First-principles data

ZrSn2O6 [Pbcn], temperature: 300 by DFT-r2SCAN => κL along c at 300 K (r2SCAN-BTE) 13.67 W/mK, r2SCAN-calculated κph/CLTE at T = 300 K 3.71 MW/m
TaAs [P-6m2] by r²SCAN+rVV10 => density 12.35 g/cm^3, ΔE vs. competing phases -64 meV per atom, energy of cohesion 6.36 eV atom⁻¹, D(EF) 0.14 per eV per atom
V3(O2)F13 [C2] by r²SCAN+U+rVV10 => net spin moment 0.00 Bohr magnetons per atom
Sr3PbTe4 [R-3m] by r²SCAN+rVV10 => heat of formation -1.64 eV atom⁻¹
SrGa2As2O [Pmn21] by r²SCANh => computed smallest valence-to-conduction band separation at the same k-point 2.10 eV, computed SOC-corrected band gap 2.07 eV, density 5.03 g/cm^3, ΔE vs. competing phases 71 meV per atom
Ni9Pt [I4/mmm], (118) surface by DFT-r2SCAN => surface energy σ 1.58 J/m²
KLi2As [Pmmn] by DFT-r2SCAN => heat of formation -0.72 eV atom⁻¹
CoNiBe2 [Pmc2_1], (112)-oriented surface by DFT-r2SCAN => surface energy σ 2.57 J/m²
Sc3SiTe2 [P-3m1] by DFT-r2SCAN => bulk modulus B0 68 GPa
Cs2SnI6 [Fm-3m], (110) surface by DFT-r2SCAN => surface energy σ 0.09 J/m²
polonium dioxide (PoO2) [Pbca] by DFT-r2SCAN => V/N 15.1 Å³/atom [measured: PoO2 (Fm-3m): volume = 15.33 Å³/atom (diffraction)]
wurtzite InN [P63mc] by DFT-HSE06 => V/N 15.4 Å³/atom [measured: volume = 15.39 Å³/atom (diffraction)]
LuCuO2 [P6_3/mmc] by r²SCAN+U => net spin moment 0.00 Bohr magnetons per atom
Re6OsIr [P-6m2] by DFT-r2SCAN => heat of formation -0.15 eV atom⁻¹
CuGaSi2As4 [I-4] by r²SCAN with the gap of HSE06, with independent particles => largest principal refractive index at 1550 nm 3.62
lead bismuth oxyiodide (PbBiO2I) [Cmcm], (010)-oriented surface by DFT-r2SCAN => surface energy σ 0.25 J/m²